| formula | space group | case | theory | work function Φ [eV] | experimental value |
|---|---|---|---|---|---|
| Ti2W3 | C2/m | (100) surface, 6.4 Å film | PBEsol | 4.45 | - |
| OsRuAl4 | C2/m | (110) surface, 5.9 Å film | HSE06 | 4.36 | - |
| Zr2InC MAX phase(11-20) slab | - | d_slab = 6.7 Å | LDA | 3.50 | - |
| β-brass (CuZn) | Pm-3m | (110) surface, 8.4 Å film | PBE | 4.52 | - |
| Cu2Al3 | - | (010) film, about 9 Å thick ({331} on the underlying cubic axes) | optB88-vdW | 4.05 | - |
| PtNiGeSi | P21/m | (010) surface, 7.1 Å film | r2SCAN+rVV10 | 4.88 | - |
| monoclinic InSn(010) slab | C2/m | d_slab = 5.7 Å | AM05 | 3.94 | - |
| Cr | - | (111) film, about 7 Å thick, with Mo for the outermost Cr | r2SCAN | 3.57 | - |
| monoclinic VW2Si6(010) slab | C2/m | d_slab = 6.7 Å | r2SCAN+SOC | 4.27 | - |
| tetragonal ZrCuSiAs(100) slab | P4/nmm | d_slab = 7.3 Å | PBE | 4.52 | - |
| TaNbTe8 | P422 | (100) surface, 13.3 Å film | RPBE | 4.44 | - |
| Ge4H | - | isolated sheet, Br substitution at the outermost H sites | optB88-vdW | 5.35 | - |
| MgW | - | (100) film, about 12 Å thick, with In for the outermost Mg | PBEsol | 4.07 | - |
| 2H-NbS2 | P63/mmc | sheet, 2 layers | PBE+D3(BJ) | 6.10 | - |
| rhombohedral RuCuAl4(11-20) slab | R-3m | d_slab = 6.2 Å | PBEsol | 4.41 | - |
| B2 NiAl(110) slab | Pm-3m | d_slab = 18.4 Å | PBEsol | 4.83 | work function 4.81 eV (CsCl structure (B2), (110) face, photoemission low-energy cutoff) |